La₆P₂SeS₃ [C2] / r²SCAN+D4 / volume per atom 26.6 Å3/atom
CuAgAl2O4 [P-3m1], 2 + 2 superlattice / PET-OMat-S (machine-learned potential) / volume per atom 10.8 Å3/atom
GaAgMn [P6₃/mmc] / PET-OMat-S (machine-learned potential) / volume per atom 16.0 Å3/atom
In₄Ni₃Cu [Im3̄m] / LDA / volume per atom 14.7 Å3/atom
LiBr [P4₂/mnm] / optB88-vdW / volume per atom 25.7 Å3/atom [measured: LiBr (Fm-3m): volume 20.81 Å³/atom (diffraction)]
InGaAu₂Ba [F222] / r²SCAN+SOC / volume per atom 24.6 Å3/atom
Bi₃Ca₂ [C2/m] / MACE-MPA-0 (machine-learned potential) / volume per atom 33.8 Å3/atom
Mg2SnSiAs4 [I-4] / r2SCAN / volume per atom 25.5 Å3/atom
SnInSr [P6₃mc] / r2SCAN / volume per atom 30.5 Å3/atom
Au₄Nb [I4/m] / PBEsol / volume per atom 17.0 Å3/atom
CoMo₃ [Cmmm] / MACE-MPA-0 (machine-learned potential) / volume per atom 14.4 Å3/atom
Sn₄SiGe₃ [Cm], +0.5% strain applied along the [001] axis / PBEsol / volume per atom 28.2 Å3/atom
Hf₂Si [I4/mcm], -1.2% isotropic strain within the (001) plane / LDA / volume per atom 17.5 Å3/atom
AuK₂As [Cmcm] / r²SCAN+rVV10 / volume per atom 28.6 Å3/atom
BiBa₂SbO₆ [R3̄] / SCAN+rVV10 / volume per atom 15.6 Å3/atom [measured: volume 15.66 Å³/atom (diffraction)]
GaAl2P3 [I-4m2] / MS-B86bl / volume per atom 20.8 Å3/atom
CrTa₂Ti₂ [P1̄] / MACE-MPA-0 (machine-learned potential) / volume per atom 16.3 Å3/atom
ScYGe₂O₇ [C2], -0.8% isotropic strain within the (001) plane / MACE-MPA-0 (machine-learned potential) / volume per atom 13.4 Å3/atom
CaMg7Se8 [F-43m] / PET-OMAD-S (machine-learned potential) / volume per atom 27.2 Å3/atom
H₈PNF₂ [F4̄3m] / LDA / volume per atom 7.0 Å3/atom
AlFeMn₂ [P4/mmm] / PBEsol / volume per atom 11.6 Å3/atom
pyrite-type PbO₂ / CAM-B3LYP / volume per atom 12.6 Å3/atom [measured: PbO2 (P42/mnm): volume 13.88 Å³/atom (diffraction)]
Ni3Sn4 [C2/m], at 10 GPa / LDA / volume per atom 15.8 Å3/atom [measured: Ni3Sn4 (C2/m) at ambient pressure: volume 17.86 Å³/atom (diffraction)]
W₂ZrTa₃C₃ [P3m1] / r²SCAN+rVV10 / volume per atom 13.7 Å3/atom
ZrZnK₂S₄ [P2/m] / PET-MAD-S 1.6 (machine-learned potential) / volume per atom 22.7 Å3/atom
LiSnSb [P3m1] / r²SCAN+rVV10 / volume per atom 27.2 Å3/atom
1T-TiTe₂ [P3̄m1] / rVV10 / volume per atom 27.9 Å3/atom [measured: volume 26.76 Å³/atom (diffraction)]
Cs2MgI2Cl2 [I4/mmm], -2.25% uniaxial strain along [100] / LDA / volume per atom 33.3 Å3/atom
MgAs₄O₈ [P1̄] / PBEsol (remark: doubtful: two programs disagree under PBEsol) / volume per atom 14.2 Å3/atom
GaBNAs [P6̄m2], under 1.5 GPa / MACE-MPA-0+D3(BJ) (machine-learned potential) / volume per atom 14.5 Å3/atom
Al₃NiRhIrZr₃ [P6̄] / SOGGA / volume per atom 16.4 Å3/atom
MoVC [I-42d] / HSE06 / volume per atom 11.6 Å3/atom